Computed values

GGA-PBEsol gives a Se(Cl) center in triclinic TlThTe₂Cl (P1̄, no. 2) (1-in-6 replacement) a computed maximum gap around the Fermi energy of 1.224 eV and a computed energy gap between occupied and unoccupied states of 0.000 eV.
MS2 predicts that cubic IrNaK₂H₆ (Fm3̄m, no. 225) has a computed maximum gap around the Fermi energy of 2.704 eV and a computed energy gap between occupied and unoccupied states of 2.704 eV.
evGW@r2SCAN predicts that a C(Ge) center (site 3 of 3) in tetragonal ordered Sn₀.₁₂₅Ge₀.₇₅Si₀.₁₂₅ (I4̄, no. 82) (1-in-24 replacement) (remark: doubtful) has a computed maximum gap around the Fermi energy of 0.577 eV and a computed energy gap between occupied and unoccupied states of 0.577 eV.
DSH gives trigonal Bi₂Pb₂S₃Po₂ (P3̄m1, no. 164) a computed maximum gap around the Fermi energy of 0.467 eV and a computed energy gap between occupied and unoccupied states of 0.467 eV.
DFT-LDA predicts that a neutral V(Al) center (site 1 of 2) in tetragonal Al₂HgPo₄ (I4̄, no. 82) (cell size N_atoms = 35) has a computed maximum gap around the Fermi energy of 0.369 eV and a computed energy gap between occupied and unoccupied states of 0.000 eV.
r²SCAN predicts that a neutral Se(Ag) center in monoclinic AgYSrSe₃ (C2/m, no. 12) (cell size N_atoms = 36) has a computed maximum gap around the Fermi energy of 0.846 eV and a computed energy gap between occupied and unoccupied states of 0.174 eV.
SOGGA gives monoclinic ZnAg₂SiS₄ (Pc, no. 7) a computed maximum gap around the Fermi energy of 1.615 eV and a computed energy gap between occupied and unoccupied states of 1.615 eV. Experimentally, it has an optical gap of 3.28 eV (at an unstated temperature, by diffuse reflectance spectroscopy).
WC predicts that B substituting for Si in Li2SiO3 (Cmc21) (1 in 6) has a computed maximum gap around the Fermi energy of 4.774 eV and a computed energy gap between occupied and unoccupied states of 0.487 eV.